Simulation summary

| Compound | Symmetry | expt. | Method | Volume per atom [Å3/atom] |
|---|---|---|---|---|
| copper zinc tin selenide (Cu2ZnSnSe4) | P4mm | Cu2ZnSnSe4 (I-42m): volume 22.93 Å³/atom (diffraction) | rev-vdW-DF2 | 23.4 |
| ZrS2 | Fm-3m | - | GGA-PBEsol | 19.8 |